{"formula": "MnCr2O4", "sg": "F-43m", "case": "neutral O vacancy (site 2 of 2), 28-atom cell", "xc": "HSEsol", "theoretical maximum bandgap in the neighbourhood of the Fermi energy [eV]": 2.534, "theoretical gap between the highest occupied and lowest unoccupied levels [eV]": 2.534, "net magnetic moment of the simulation cell (spin only) [μB]": 24, "largest local magnetic moment (spin contribution) [μB]": 4.065, "lab value": "undoped MnCr2O4 (Fd-3m): band gap 2.5 eV (single crystal, 10 K, optical conductivity onset from reflectivity)"}
{"formula": "MgO", "sg": "Fm-3m", "case": "(001) surface, 8.4 Å film", "xc": "PW91", "surface energy σ [J m⁻²]": 0.90, "lab value": "surface energy 1.2 J/m² (rock-salt, (001) face)"}